Crystal  Symmetry  Case  Theory  Remark  Result  experimental value
LiCd2AlSe4  I-4, No. 82  -  r²SCAN  -  reciprocal of the direction-averaged inverse hole effective mass 0.472 m_e; polycrystalline shear modulus in the Voigt-Reuss-Hill approximation 17.85 GPa; Young's modulus (Voigt–Reuss–Hill average) 47.37 GPa; elastic stiffness constant C11 60.83 GPa; elastic stiffness constant C12 39.94 GPa  -
RhCoHgAl  F-43m  -  r²SCAN  -  net magnetic moment μ 0.37 Bohr magnetons per atom  -
In4B3P7  Imm2, No. 44  -  HSE  -  calculated energy gap 1.11 eV  -
PbGeS2  P4/mmm  -  LAK  -  formation energy per atom -0.34 eV/atom  -
Ta3AsS6  P21/m  -  r2SCAN+D3(BJ)  doubtful: it includes the strain energy of another functional's geometry  formation energy per atom -0.82 eV/atom  -
PtPdRu6Si4  Pm, No. 6  -  r²SCAN  -  density ρ 10.58 g/cm³; mean nearest-neighbour distance 2.416 Å; cell parameter a 5.466 Å; unit-cell parameter b 3.992 Å; cell parameter along the c axis 7.339 Å; angle β between the conventional lattice vectors a and c 90.34 °  -
Fe2Co3MnNi2  Cmmm, No. 65  -  LDA  not the ground state; doubtful  V/N 10.1 Å³ per atom  -
Sr4TaSbN2O6  Amm2, No. 38  -  DD-PBE0  -  calculated Eg^dir 4.451 eV; median energy of optical transitions 9.908 eV  -
CuFeCoSnGe  Pmma, No. 51  spins up-down-up-down  GGA-PBEsol  -  calculated energy gap 0.00 eV  -
Al6BAs7  R3m, No. 160  +2.25% biaxial strain in the (0001) plane  r²SCAN  -  reciprocal of the direction-averaged inverse hole effective mass 0.222 m_e; strain energy 11.40 meV atom⁻¹; mean in-plane stress σ∥ (positive = tensile) 3.618 GPa  -
Sr6TeS4Se  C2/m, No. 12  at 0.5 GPa  HSE  -  V/N 29.4 Å³ per atom  -
W  Im-3m  -  r²SCAN  -  density ρ 19.18 g/cm³; mean nearest-neighbour distance 2.744 Å; cell parameter a 3.169 Å; mean distance d_avg of the 8 nearest atoms from the W site 2.744 Å  density 19.3 g/cm³ (cubic), a = 3.165 Å (cubic, 293 K, asymmetric X-ray film method)
Cu3In2Ag  Amm2, No. 38  -  PET-OMAD-S (machine-learned potential)  without LO-TO splitting  maximum zone-center phonon frequency (no LO-TO splitting) 189 cm-1  -
Al4RuCo4Ni  P4/mmm, No. 123  -  PET-OMat-S (machine-learned potential)  -  elastic stiffness constant C44 130.3 GPa; polycrystalline Poisson's ratio ν (Hill average) 0.273; polycrystalline longitudinal sound velocity 6.570 km s⁻¹; S-wave velocity of the polycrystalline material 3.670 km s⁻¹; Debye characteristic temperature from elastic data 532.5 K  -
Ta7In  Cmmm, No. 65  at 6 GPa  MGGAC  -  DOS near EF (about ±0.2 eV) 0.730 states/eV per atom  -
ordered Ge1.5Si1.5N4  R3, No. 146  +1.5% uniaxial strain along [0001]  r²SCAN  doubtful  reciprocal of the direction-averaged inverse hole effective mass 1.332 m_e  -
Ca2PbO3  P-3m1  -  SevenNet-0+D3(BJ) (machine-learned potential)  -  polycrystalline shear modulus in the Voigt-Reuss-Hill approximation 52.32 GPa; Young's modulus (Voigt–Reuss–Hill average) 132.2 GPa; elastic stiffness constant C11 164.4 GPa; elastic stiffness constant C12 55.48 GPa; elastic stiffness constant C13 58.49 GPa; elastic stiffness constant C33 162.9 GPa  -
Cu2SnS2Se  Cmc21  -  GGA-PBEsol  -  formation energy per atom -0.33 eV/atom  -
C3Se8  P-1  -  M05  -  calculated Eg^dir 2.993 eV  -
MoSn4C5  P3m1, No. 156  -  LDA  -  DOS near EF (about ±0.2 eV) 0.276 states/eV per atom  -
L12 FePt3  Pm-3m, No. 221  at 5 GPa  r²SCAN  not the ground state  V/N 14.4 Å³ per atom  FePt3 (Pm-3m) at ambient pressure: volume 14.42 Å³/atom (diffraction)
MnP-type PdGe  Pnma  -  GGA-PBEsol  -  calculated energy gap 0.00 eV  -
C3S8  P-1, No. 2  at 3 GPa  r2SCAN+D3(BJ)  -  cell parameter a 4.033 Å; unit-cell parameter b 8.898 Å; cell parameter along the c axis 11.27 Å; density ρ 2.485 g/cm³; mean nearest-neighbour distance 1.739 Å; minimum distance from C to its nearest neighbors 1.363 Å  C3S8 (P-1): a = 4.42, b = 9.136, c = 11.762 Å (X-ray diffraction, on the paper's own axes)
Co2NiAl3  P4/mmm  -  rSCAN  -  DOS near EF (about ±0.2 eV) 0.563 states/eV per atom  -
ordered AlAs0.375Sb0.625  R3m, No. 160  -  GGA-PBEsol  -  reciprocal of the direction-averaged inverse hole effective mass 0.239 m_e  -
Cu5In2  Cccm, No. 66  -  PET-OMat-S (machine-learned potential)  -  V/N 14.9 Å³ per atom  -
Nb6MoRh  Pmmm, No. 47  -  MACE-MPA-0 (machine-learned potential)  -  lowest ω_opt(Γ) (< 0 if imaginary) 112.3 cm-1  -
ordered ReSi0.5Ge0.5  P2_1, No. 4  -  AM05  doubtful: it includes the strain energy of another functional's geometry  formation energy per atom -0.15 eV/atom  -
Cr2NbWN4  P3m1, No. 156  +1.6% biaxial strain in the (0001) plane, other dimensions held  r2SCAN+rVV10  -  DOS near EF (about ±0.2 eV) 0.382 states/eV per atom  -
SeOH2  Pca2_1, No. 29  at 1.5 GPa  rev-vdW-DF2  -  calculated energy gap 1.89 eV  -
TiZr2Se3Te2S  Cm  -  rev-vdW-DF2  -  formation energy per atom -1.17 eV/atom  -
Sc4O  Cmce  -  TM  -  DOS near EF (about ±0.2 eV) 1.621 states/eV per atom  -